CuPt-ordered GaP0.5As0.5, (0001)-plane biaxial strain: +0.75%; PBE; strain perpendicular to the (0001) plane -0.316 %
Ge2N2O in Cmc2_1, no. 36, -0.5% uniaxial strain parallel to [001]; LDA+SOC; direction-averaged hole mass mh (harmonic mean) 1.571 m0
NiSi in Pmmn, no. 59; rev-vdW-DF2 (remark: doubtful: it relaxed to a cell whose proportions differ from the given one's by over 8%; without LO-TO splitting); ω_max(Γ) 405 1/cm [experiment: NiSi (Pnma): highest zone-centre phonon 398 cm⁻¹ (film, Raman scattering at room temperature)]
La4Fe3Sb8 in P-4m2; PBE; lattice parameter a 4.378 Å; lattice parameter c 20.87 Å
Ba2Co2Pd3Al4 in Cmce, no. 64; PBE; largest local magnetic moment (spin contribution) 0.000 Bohr magnetons
NiPS3, atomically thin sheet; PBEsol (remark: not the ground state); ⟨dNN⟩ 2.123 Å; thickness between the outermost atoms 2.983 Å; lattice parameter a 5.735 Å
wurtzite GaN, +0.5% uniaxial strain parallel to [11-20]; r²SCAN; calculated min. direct gap 2.321 eV [experiment: unstrained GaN (2H, P63mc): band gap 3.4 eV]
Sr2ScTaO6 in Amm2, +1.8% shear strain between [001] and [100]; PBEsol (remark: doubtful); direction-averaged hole mass mh (harmonic mean) 1.512 m0
ordered Ga0.5Al1.5O3 in R-3, no. 148; MACE-MPA-0+D3(BJ) (machine-learned potential); bulk elastic modulus 187 GPa
PtS2 in P63mc, on the lattice of SnS2; PBE+D3(BJ); ⟨dNN⟩ 2.422 Å; avg. NN distance at the Pt site (6 neighbors) 2.422 Å
InGaAlP3 in P3m1, no. 156; PET-OMat-S (machine-learned potential); V/N 23 Å3/atom
ordered Ba0.5Sr0.5RuO3 in Imm2, no. 44; SevenNet-l3i5 (machine-learned potential); V/N 13 Å3/atom
HfSi5C6 in P3m1; SevenNet-0 (machine-learned potential) (remark: without LO-TO splitting); ω_max(Γ) 852 1/cm
HfSn2GeO8 in Pm, no. 6; PBEsol; vt (polycrystal) 2.605 km s⁻¹; Debye temperature (elastic) 371.8 K
Nb2CN in P4/mmm, no. 123, (001)-plane biaxial strain: -1%; optB88-vdW; calculated band-gap energy 0.0 eV
wurtzite GaAs in P63mc, -0.75% uniaxial strain along [11-20]; GFN1-xTB (tight binding); V/N 24 Å3/atom [experiment: unstrained GaAs (F-43m): volume 22.59 Å³/atom (diffraction)]
VFe5Co4 in P4/mmm; r²SCAN (remark: doubtful: it includes the strain energy of another functional's geometry); ΔEf -0.2 eV atom⁻¹
ordered Ge1.5Si1.5N4 in C2, no. 5, [001] axis strained by -3%, remaining dimensions unchanged; HSE06@PBE; calculated min. direct gap 4.837 eV
10H-SiC in P3m1, no. 156; HSE06@PBE; calculated min. direct gap 4.166 eV [experiment: SiC (cubic, F-43m): smallest direct gap 6.0 eV (300 K)]
W2MoGeSi5 in Cm, no. 8; SevenNet-l3i5 (machine-learned potential) (remark: without LO-TO splitting); ω_max(Γ) 468 1/cm
LaBiAl2O6 in R32, no. 155; HSE06; calculated band-gap energy 3.9 eV
MoSeTe in R3m, no. 160; r²SCAN; calculated min. direct gap 1.430 eV
WMoN2 in P3m1, +1% biaxial strain in the (0001) plane; PET-MAD-S 1.6 (machine-learned potential); V/N 10 Å3/atom
VWCr2N2 in P4mm, no. 99, constrained to the NbWCr2N2 lattice; PBE (remark: doubtful); ⟨dNN⟩ 2.042 Å; avg. NN distance at the V site (5 neighbors) 2.164 Å
AuCu5Sn6 in P-3m1, no. 164; revPBE (remark: doubtful: it includes the strain energy of another functional's geometry); ΔEf 0.1 eV atom⁻¹
AgNO2 in Imm2, no. 44; r2SCAN+D3(BJ); min. optical phonon freq. at Γ (imag. as negative) 38.29 1/cm
Pb6SSe2Te3 in C2/m, no. 12, (001)-plane biaxial strain: +2.4%; PBEsol (remark: doubtful: the gap is so narrow that the bands may be inverted); direction-averaged hole mass mh (harmonic mean) 0.115 m0
ordered Mg0.5Zn0.5Se in P3m1, no. 156, +2.25% uniaxial strain parallel to [0001]; PBEsol; min. optical phonon freq. at Γ (imag. as negative) 51.24 1/cm; average ε∞ 6.001
MgZn2O3 in P3m1, no. 156, (0001)-plane biaxial strain: +0.75%; PET-MAD-S 1.6 (machine-learned potential); ΔE vs. the undeformed cell 1.090 meV/atom; half-trace of the in-plane stress tensor (compression negative) 1.950 GPa
TiRh in P4/mmm, no. 123; PBEsol; DOS within ~0.2 eV of EF 1.253 states/eV per atom; ⟨vF⟩ 3.490 10⁵ m/s
Co2Al5 in P6_3/mmc, no. 194, (0001)-plane biaxial strain: -1.5%; r²SCAN; strain perpendicular to the (0001) plane 0.762 %
ordered Mg0.5Zn0.5S0.5Se0.5 in P3m1, no. 156; PBEsol (remark: without LO-TO splitting); ω_max(Γ) 378 1/cm